Calculated properties

- Ag16Zn8SnSi7O32 (P1): r2SCANh atomic volume 13.2 Å3/atom
- Sr5In3 (I4/mcm): DFT (r2SCAN) atomic volume 39.8 Å3/atom [lab value: volume = 39.25 Å³/atom (diffraction)]
- V3O7 (C2/c): r2SCAN+U atomic volume 12.2 Å3/atom
- La2Zn12Al5 (R-3m): DFT (r2SCAN) atomic volume 16.8 Å3/atom
- YCuAl2 (R-3m): DFT (r2SCAN) atomic volume 17.9 Å3/atom
- Zr8Mo15TeO64 (Cm): rev-vdW-DF2 atomic volume 15.2 Å3/atom
- Nb2SnB (P63/mmc): DFT (r2SCAN) atomic volume 16.4 Å3/atom
- AgBC4N4 (P-43m): DFT (r2SCAN) atomic volume 18.9 Å3/atom
- Mn3FeGe2 (Amm2), no spin: r2SCAN+rVV10 atomic volume 11.6 Å3/atom
- Cu2CdSiTeSe3 (Cm): DFT (r2SCAN) atomic volume 23.7 Å3/atom
- ErMgAu (P-62m): DFT (r2SCAN) atomic volume 22.0 Å3/atom
- double perovskite Ba2MgMoO6: DFT (r2SCAN) atomic volume 13.3 Å3/atom
- Ti5CuSn3 (P63/mcm): r2SCAN+rVV10 atomic volume 17.7 Å3/atom
- GdCl3 (Cmcm): DFT (r2SCAN) atomic volume 25.4 Å3/atom [lab value: GdCl3 (P63/m): volume = 24.09 Å³/atom (diffraction)]
- Ag2CrO4 (Pnma): hybrid DFT (HSE06) atomic volume 14.5 Å3/atom [lab value: volume = 13.99 Å³/atom (diffraction)]
- MgIn2Ge3Te2 (C2): DFT (r2SCAN) atomic volume 30.7 Å3/atom
- Cr3C2 (Pnma), spin-unpolarized: DFT (r2SCAN) atomic volume 8.6 Å3/atom [lab value: Cr3C2 (Pnma): volume = 8.98 Å³/atom (diffraction)]
- TiGeO3 (I4/m): hybrid DFT (HSE06) atomic volume 14.4 Å3/atom
- cubic spinel ZnGa2O4: DFT (r2SCAN) atomic volume 10.3 Å3/atom
- K2Se5 (P212121): r2SCAN+rVV10 atomic volume 29.0 Å3/atom
- CaMgO2 (Pmmn): DFT (r2SCAN) atomic volume 11.6 Å3/atom
- Li3MgAl2 (P21/m): r2SCAN+rVV10 atomic volume 17.4 Å3/atom
- Cu18MgSc17O36 (P-3m1): r2SCANh atomic volume 12.6 Å3/atom
- AlGeTe3 (P-31m): DFT (r2SCAN) atomic volume 31.4 Å3/atom